DFT results

Compound	Space group	System	Theory	Result	measured
YNi12	I4/mmm	transition: Curie	PBE force theorem, Monte Carlo	force-theorem Curie point 213 K	-
LiCuSe	P42/mmc	-	DFT-HSE06	volume per atom 16.8 Å³ per atom	-
Tb$_{3}$Pd$_{3}$Sb$_{4}$	I$\bar{4}$3d, no. 220	-	DFT-r2SCAN	volume per atom 23.4 Å³ per atom	-
Ac6CoInGe	Immm	-	DFT-r2SCAN	formation energy per atom -0.32 eV per atom	-
CsYCd$_{3}$Te$_{5}$	R3m, no. 160	-	DFT-HSE06	calculated energy gap 1.93 eV	-
AgBiS$_{2}$	Pnnm, no. 58	-	r2SCAN+D4	formation energy per atom -0.30 eV per atom	AgBiS2 (phase not stated): formation enthalpy -118.6 kJ/mol (298 K, EMF)
Ca$_{5}$GaGe$_{2}$	I4/mcm, no. 140	-	DFT-r2SCAN	formation energy per atom -0.61 eV per atom	-
scheelite-type NaIO4	I41/a	compare: mixture	RPBE	volume calculated with the RPBE functional 16.91 Å³ per atom; E$_{form}$ (GGA-RPBE) -0.482 eV per atom	volume 14.18 Å³/atom (diffraction), formation enthalpy -429.3 kJ/mol, or -0.7416 eV/atom (298.15 K)